We ran an estimate of Ce³⁺'s light (PBEsol ΔSCF and a learned potential's force constants) on Rb2Ba3I8 (rubidium barium iodide) (space group #12) and found that its estimated Stokes shift of Ce³⁺ is 0.23 eV and its estimated width of each of Ce³⁺'s two emission bands at 300 K is 183 meV. We ran an estimate of Ce³⁺'s light (r2SCAN+U ΔSCF and a learned potential's force constants) on KGdSiS4 (space group P21/m) and found that its estimated Stokes shift of Ce³⁺ is 0.22 eV and its estimated width of each of Ce³⁺'s two emission bands at 300 K is 185 meV.